Computed values

HSE run on cesium rubidium selenide (CsRbSe) in P4/nmm finished: mean atomic volume = 43 Å³ per atom
SevenNet-0 (machine-learned potential) run on intermetallic LaCuAl in P-62m finished: Voigt–Reuss–Hill shear modulus = 16.94 GPa, aggregate Young's modulus Y (VRH) = 46.72 GPa, C11 = 79.67 GPa, C12 = 47.74 GPa, C13 = 59.27 GPa, C33 = 95.91 GPa
HSEsol run on YSc2Pt6Pd3 in C2/m finished: theoretical VBM–CBM gap = 0.0 eV
r²SCAN run on ZnPb2HgS4 in P-42m (remark: without LO-TO splitting) finished: top zone-centre optical mode = 284 cm⁻¹
GGA-PBEsol run on InMoO4F in C2/m, at 1.5 GPa finished: average high-frequency dielectric constant = 3.215, polarization-averaged long-wavelength refractive index = 1.793
HSEsol run on SiC in P3m1, under biaxial strain of +3% in the (11-20) plane (remark: without LO-TO splitting) finished: top zone-centre optical mode = 903 cm⁻¹; vs expt.: unstrained SiC (3-layer polytype, F-43m): highest zone-centre phonon 795 cm⁻¹ (Raman)
PET-OMat-S (machine-learned potential) run on intermetallic Zr3MoPt2 in P4/mmm finished: frequency of the lowest Γ-point optical mode (negative values denote imaginary frequencies) = 56.28 cm⁻¹
GGA-PBEsol run on intermetallic V3Nb in P4/mmm, at the lattice parameters of V3W finished: ρλ perpendicular to the c-axis = 3.939 10⁻¹⁶ Ω m², (ρλ)_c = 3.497 10⁻¹⁶ Ω m²